* Ni2Pd2Au [#47], superlattice period 1 + 1: MACE-MPA-0 (machine-learned potential) bulk modulus B 155 GPa
* CaBi2O4 [C2/m]: AM05 calculated band-gap energy 1.80 eV
* RbCuC2 [#123]: PBEsol conduction-band effective mass 0.47 mₑ
* SrCaGe2N2 [P4mm], 1 + 1 superlattice: HSE06 volume 17.2 Å³ per atom
* V2Cu2AlIn [P4/nmm], 2 + 2 superlattice: PET-OMat-S (machine-learned potential) volume 14.6 Å³ per atom
* rock-salt indium(III) arsenide: r2SCAN formation enthalpy -0.16 eV/atom [observed: InAs (F-43m): formation enthalpy = -57.74 kJ/mol (298 K)]
* HfZrZnN [#12], superlattice period 2 + 2: PBEsol volume 15.0 Å³ per atom
* dimolybdenum carbide (Mo2C) [#164]: PBEsol bulk modulus B 289 GPa [observed: Mo2C (Pbcn): bulk modulus = 307 GPa (by high-pressure x-ray diffraction)]